First-principles data

With DFT (PBEsol), we obtain for ZnCo₄Fe₂Si (P4/nmm) (2 + 2 superlattice) a net magnetization of 1.25 μB per atom.
Calculations on Co₃NiSr₄ (Pmm2) with DFT (r2SCAN) yield a net magnetization of 0.49 μB per atom.
With DFT (PBEsol), we obtain for Ga₂PSb (C2/m) a theoretical VBM–CBM gap of 0.00 eV.
Calculations on MnCuNaTeSe (P3m1) (3 + 3 superlattice) with BEEF-vdW yield a mean atomic volume of 24.0 Å^3/atom.
With OFR2, we obtain for Ir₂CaSrO₆ (C2/m) (2 + 2 superlattice) a DOS near EF (about ±0.4 eV) of 0.457 states/eV per atom, a near-EF spin polarization of -9.30 % and a highest spin magnetic moment among all atomic sites of 0.477 μ_B.
Calculations on Pt₃RuZn (P2/m) (1 + 1 superlattice) with MS1 yield a theoretical VBM–CBM gap of 0.00 eV.
With rMS-RPBEl, we obtain for tetragonal FeSi₂ a DOS near EF (about ±0.4 eV) of 0.370 states/eV per atom.
Calculations on CdI2-type SnSe₂ with HSE06+D3 yield a mean atomic volume of 26.6 Å^3/atom. Experimentally, it has a volume of 25.74 Å³/atom (diffraction).
With DFT (PBEsol), we obtain for GaInCu₂Ag₂Sc₂ (P4̄m2) (1 + 1 superlattice) a mean atomic volume of 16.5 Å^3/atom.
Calculations on TiCo2As2 (P-3m1) with SevenNet-l3i5 (machine-learned potential) yield a formation enthalpy of -0.47 eV/atom.
Calculations on Al₄Cu (C2/m) with SCAN yield a theoretical VBM–CBM gap of 0.00 eV.
Calculations on FeReAu2Ga4 (P2/m) (2 + 2 superlattice) with hybrid DFT (HSE06) (remark: doubtful: it includes the strain energy of another functional's geometry) yield a formation enthalpy of 0.03 eV/atom.
Calculations on ZrHfGe₄ (C2/m) (2 + 2 superlattice) with PET-MAD-S 1.6 (machine-learned potential) yield a mean atomic volume of 18.0 Å^3/atom.
Calculations on Co₂Rh₂RuAg (Pm) (2 + 2 superlattice) with TM (remark: doubtful: it includes the strain energy of another functional's geometry) yield a formation enthalpy of 0.23 eV/atom.
Calculations on AcHClI (R3m) with LMBJ (remark: doubtful) yield a mh* (harmonic average over directions) of 3.131 m_e.
With DFT (PBEsol), we obtain for SnNiCo (Cmcm) a mean atomic volume of 13.3 Å^3/atom. Experimentally, SnNiCo (P63/mmc) has a volume of 12.76 Å³/atom (diffraction).
With MACE-MPA-0 (machine-learned potential), we obtain for In₂CaSrBaSb₄ (Cm) (1 + 1 superlattice) a mean atomic volume of 33.8 Å^3/atom.
With DFT (r2SCAN), we obtain for CoRuSc₄ (I422) a mean atomic volume of 19.2 Å^3/atom.
Calculations on GaCoRhMn (F4̄3m) with SOGGA yield a net magnetization of 1.02 μB per atom. When GaCoRhMn (alloy, Fm-3m) is measured, the saturation moment per atom is 0.8475 μB (5 K, SQUID magnetometry).
With DFT (r2SCAN), we obtain for Mg₂SrAsP (Cmme) (2 + 2 superlattice) a mean atomic volume of 23.5 Å^3/atom.
With PET-OMAD-S (machine-learned potential), we obtain for CsPbP (R3m) an elastic constant C44 of 13.83 GPa, a maximum zone-centre vibrational frequency of the computational cell of 250.0 1/cm, a ν_VRH of 0.238, a longitudinal sound speed in the polycrystalline material of 2.528 km s⁻¹, a S-wave velocity of the polycrystalline material of 1.483 km s⁻¹ and a Debye temperature ΘD from the average sound velocity of 150.6 K.
Calculations on MgCrN2 (P63/mmc) with DFT (r2SCAN) yield a theoretical density of 5.056 g/cm3, a mean nearest-neighbour (NN) spacing of 2.027 Å, an a of 2.783 Å, a lattice parameter c of 10.21 Å and an average distance between Cr and its 6 nearest neighbours of 2.000 Å.
Calculations on RuTiZrHfN₄ (Pm) (2 + 2 superlattice) with DFT (r2SCAN) yield a DOS near EF (about ±0.4 eV) of 0.245 states/eV per atom.
With DFT (LDA), we obtain for Ni₂Ta₃ (I4/mmm) (remark: doubtful: it includes the strain energy of another functional's geometry) a formation enthalpy of -0.17 eV/atom.